Computed values

When Ba2CaRuSe6 (I4/m) ((001) plane strained biaxially by -2.4%) is calculated with PBEsol, the average volume per atom is 26 Å³/atom.
When Ta2TiWCo8 (P-4m2) (external pressure of 4 GPa) is calculated with r2SCAN, the average volume per atom is 12 Å³/atom.
We ran rev-vdW-DF2 on TeSe3O8 (Pm) and found that its average volume per atom is 14 Å³/atom.
When Mg2Ga (P-62c) is calculated with r2SCAN, the average volume per atom is 20 Å³/atom. In experiments on Mg2Ga (P-62c), the volume is 20.15 Å³/atom (diffraction).
We ran AM05 on TaTi2C (Cmmm) and found that its average volume per atom is 14 Å³/atom.
When Sn5S2Se8 (C2/m) is calculated with rev-vdW-DF2, the average volume per atom is 26 Å³/atom.
When BaCaAl4O8 (Pm) ((100) plane strained biaxially by -1.5%) is calculated with PET-OMat-S (machine-learned potential), the average volume per atom is 11 Å³/atom.
We ran PBEsol on lanthanum yttriate (R-3) ((11-20) plane strained biaxially by -0.75%) and found that its average volume per atom is 16 Å³/atom.
We ran PBEsol on hexagonal barium difluoride (external pressure of 16 GPa) and found that its average volume per atom is 14 Å³/atom. Experimentally, BaF2 (Fm-3m) at ambient pressure has a volume of 19.86 Å³/atom (diffraction).
When Fe3Co4Si (I4/mmm) is calculated with PET-OMat-S (machine-learned potential), the average volume per atom is 11 Å³/atom.
We ran r2SCAN on Ba3Sc2Cu2O5S2 (I4/mmm) (+1% biaxial strain in the (110) plane) and found that its average volume per atom is 17 Å³/atom.
We ran HSE06 on Y2S2Se (C2) and found that its average volume per atom is 27 Å³/atom.
We ran rVV10 on HfVPt2Se8 (P2/m) ((010)-layered antiferromagnetic order) and found that its average volume per atom is 23 Å³/atom.
When lead monotelluride (P63/mmc) (+2% axial strain in the [0001] direction) is calculated with r2SCAN, the average volume per atom is 36 Å³/atom. In experiments on unstrained PbTe (Fm-3m), the volume is 33.60 Å³/atom (diffraction).
We ran PBEsol on VMn2Ge (P4/mmm) and found that its average volume per atom is 12 Å³/atom.
When CaHg3STe3 (Amm2) is calculated with HSE06, the average volume per atom is 35 Å³/atom.
We ran PET-MAD-S 1.6+D3(BJ) (machine-learned potential) on NaHgPS4 (I-4) and found that its average volume per atom is 26 Å³/atom.
We ran r2SCAN on CaSnC2O6 (R-3) ((0001) plane strained biaxially by +1.5%) and found that its average volume per atom is 13 Å³/atom.
When Ba2SrCaS4 (Cmmm) is calculated with HSE06, the average volume per atom is 29 Å³/atom.
When BaSrCa2Zn4Sn4 (C2/m) is calculated with PET-MAD-S 1.6 (machine-learned potential), the average volume per atom is 27 Å³/atom.
When In5BiSe9 (Cm) is calculated with rev-vdW-DF2, the average volume per atom is 26 Å³/atom.
We ran PBEsol on Cd5SSeTe3 (R3m) (ordered R3m structure with 14% unlike-atom pairs) and found that its average volume per atom is 31 Å³/atom.
When skutterudite LaOs4As12 (-0.8% axial strain in the [111] direction) is calculated with r2SCAN, the average volume per atom is 18 Å³/atom.
We ran BEEF-vdW on kotulskite (palladium monotelluride) and found that its average volume per atom is 23 Å³/atom. Experiment gives it a volume of 21.17 Å³/atom (diffraction).
We ran PET-OMat-S (machine-learned potential) on Ag2CuS2 (P21/c) (external pressure of 4 GPa) and found that its average volume per atom is 17 Å³/atom.
We ran r2SCAN on GeSiO4 (Cmmm) and found that its average volume per atom is 9 Å³/atom.
We ran r2SCAN on LaNi4Al3 (R-3m) and found that its average volume per atom is 15 Å³/atom.
We ran rSCAN on bismuth monotelluride (P63/mmc) and found that its average volume per atom is 42 Å³/atom. Measurements on BiTe (P-3m1) find a volume of 33.94 Å³/atom (diffraction).
We ran r2SCAN on Li2SiS2Se (Imm2) and found that its average volume per atom is 20 Å³/atom.
We ran PET-OMat-S (machine-learned potential) on Ni3Au4 (I4/mmm) and found that its average volume per atom is 15 Å³/atom.
We ran PBEsol on CrPt4 (P-1) ((100) plane strained biaxially by -2.4%) and found that its average volume per atom is 14 Å³/atom.
We ran PET-OMat-S (machine-learned potential) on InGa3As2Bi2 (Pmm2) and found that its average volume per atom is 30 Å³/atom.